r²SCAN gives Ni4GeB (C2/c) a bare Drude plasma energy of 4.36 eV, a minimum Drude plasma frequency over polarization directions of 4.04 eV, an energy of the lowest-lying plasmon of 20.63 eV, a LSPR quality factor −ε′/ε″ (λ = 633 nm) of 0.43, an αs (opaque sample) of 39 % and a luminous transmittance of a 10 nm thick film of 31 %.
r²SCAN gives AuYCaSe3 (Cmcm) an energy separation between the two highest valence bands of 0.00 eV.
r²SCAN predicts that HfY3As4 (Cmmm) has a real part of the dielectric constant at a wavelength of 633 nm of 9.9 and an imaginary permittivity ε″ at 633 nm of 8.1.
Experiment gives IrMnSb (F-43m) a saturation moment per atom of 1.27 μB (C1_b half-Heusler). r2SCAN with spin–orbit coupling predicts that half-Heusler IrMnSb (F-43m) has a spin-only magnetisation of 0.71 T.
r2SCAN+rVV10 predicts that Rb4GeSiS6 (Cm) has a sulfur 3p occupation number per atom of 4.9 and a centre of gravity of the occupied S 3p states with respect to the top of the valence band of -1.54 eV.
r²SCAN predicts that HfCr4Al (F-43m) has an absolute value of the nuclear quadrupole coupling constant of chromium of 11.9 MHz, a highest zero-field quadrupole resonance frequency of the Cr nuclei of 6.49 MHz, a Vzz at the Al nucleus of -0.42 ×10²¹ V/m², an Al-site field-gradient asymmetry parameter of 0.53, an absolute value of the nuclear quadrupole coupling constant of aluminum of 1.49 MHz and a highest zero-field quadrupole resonance frequency of the Al nuclei of 0.427 MHz.
In experiments on AgNbO3 (Pbcm), the band gap is 2.8 eV (polycrystal, UV-vis absorption). r²SCAN predicts that orthorhombic silver metaniobate (Pbcm) has a calculated smallest direct gap of 2.12 eV.
r²SCAN predicts that Sr2CuZnGa2 (Ibam) has a reflectivity for light of wavelength 450 nm of 59 %, a reflectivity for light of wavelength 550 nm of 60 %, a reflectivity for light of wavelength 633 nm of 61 % and a reflectivity for light of wavelength 650 nm of 61 %.